Calculated properties

Task: estimate the PET-OMAD-S (machine-learned potential) result for ordered AlAs0.75Sb0.25 (P3m1).
Answer: elastic stiffness c44 27.55 GPa, ν (Hill average) 0.283, calculated Vickers hardness (empirical relation) 4.731 GPa, isotropic aggregate V_P 5.170 km/s, aggregate shear-wave velocity V_S 2.844 km/s and Debye temperature from elastic constants 325.6 K

Task: estimate the PET-OMAD-S (machine-learned potential) result for Ni2B (I4/mcm).
Answer: elastic stiffness c44 89.02 GPa, ν (Hill average) 0.328, isotropic aggregate V_P 6.937 km/s, aggregate shear-wave velocity V_S 3.509 km/s and Debye temperature from elastic constants 574.0 K

Task: estimate the PBEsol result for the Lu-Ru-Sn compound LuRu2Sn (Fm-3m).
Answer: elastic stiffness c44 82.05 GPa, ν (Hill average) 0.312, isotropic aggregate V_P 4.758 km/s, aggregate shear-wave velocity V_S 2.486 km/s and Debye temperature from elastic constants 323.0 K

Task: estimate the PET-OMat-S (machine-learned potential) result for BGaAl2N4 (I-4).
Answer: elastic stiffness c44 192.2 GPa, ν (Hill average) 0.225, calculated Vickers hardness (empirical relation) 22.00 GPa, isotropic aggregate V_P 9.967 km/s, aggregate shear-wave velocity V_S 5.941 km/s and Debye temperature from elastic constants 921.8 K

Q: What does PBEsol give for rock-salt BaSe (Fm-3m) (at 3 GPa)?
A: The elastic stiffness c44 is 13.82 GPa, the ν (Hill average) is 0.298, the isotropic aggregate V_P is 3.988 km/s, the aggregate shear-wave velocity V_S is 2.141 km/s and the Debye temperature from elastic constants is 222.1 K.

Task: estimate the PET-OMAD-S (machine-learned potential) result for MgSiS3 (R-3).
Answer: elastic stiffness c44 38.99 GPa, ν (Hill average) 0.278, isotropic aggregate V_P 7.154 km/s, aggregate shear-wave velocity V_S 3.966 km/s and Debye temperature from elastic constants 506.1 K

Task: estimate the PBEsol result for GaB2As2Sb (I-4m2).
Answer: elastic stiffness c44 85.49 GPa, ν (Hill average) 0.204, calculated Vickers hardness (empirical relation) 10.95 GPa, isotropic aggregate V_P 5.901 km/s, aggregate shear-wave velocity V_S 3.598 km/s and Debye temperature from elastic constants 452.1 K

Q: What does PET-OMAD-S (machine-learned potential) give for D022 NbAl3 (I4/mmm)?
A: The elastic stiffness c44 is 83.85 GPa, the highest Γ-point phonon frequency of the simulation cell is 378.1 1/cm, the ν (Hill average) is 0.202, the isotropic aggregate V_P is 7.038 km/s, the aggregate shear-wave velocity V_S is 4.303 km/s and the Debye temperature from elastic constants is 565.5 K.

Task: estimate the PET-OMat-S (machine-learned potential) result for the W-Ta-Pt compound WTa2Pt (P4/mmm).
Answer: elastic stiffness c44 93.03 GPa, ν (Hill average) 0.351, isotropic aggregate V_P 4.330 km/s, aggregate shear-wave velocity V_S 2.074 km/s and Debye temperature from elastic constants 270.2 K

Q: What does PBEsol give for wurtzite InN (biaxially strained by -2.4% in the (0001) plane)?
A: The elastic stiffness c44 is 42.44 GPa, the strain energy is 14.70 meV per atom, the avg. in-plane stress (+ = tension) is -6.425 GPa, the ν (Hill average) is 0.347, the isotropic aggregate V_P is 5.612 km/s and the aggregate shear-wave velocity V_S is 2.714 km/s.
In the lab, InN (P63mc) shows a C44 of 55 GPa (film, grazing-incidence inelastic x-ray scattering).

Task: estimate the r2SCAN result for lutetium sulfide (LuS) (Fm-3m) (in the unit cell of LaS).
Answer: elastic stiffness c44 3.24 GPa, directionally averaged bare plasma frequency 5.822 eV, (ρλ)_avg over directions 11.13 10⁻¹⁶ Ω m², ν (Hill average) 0.355, isotropic aggregate V_P 1.935 km/s and aggregate shear-wave velocity V_S 0.916 km/s

Task: estimate the PBEsol result for CsCl-type PbLi.
Answer: elastic stiffness c44 17.25 GPa, ν (Hill average) 0.321, isotropic aggregate V_P 2.612 km/s, aggregate shear-wave velocity V_S 1.342 km/s and Debye temperature from elastic constants 160.6 K